Benchmark for K2BeF4 (Pnma)

### Volume
| source | value | notes |
|---|---|---|
| r2SCAN+rVV10 | 13.95 Å³/atom | calculated |
| DFT-PBEsol | 14.46 Å³/atom | calculated |
| r2SCAN0 | 14.15 Å³/atom | calculated |
| DFT-r2SCAN | 14.32 Å³/atom | calculated |
| lab | 14.41 Å³/atom | diffraction |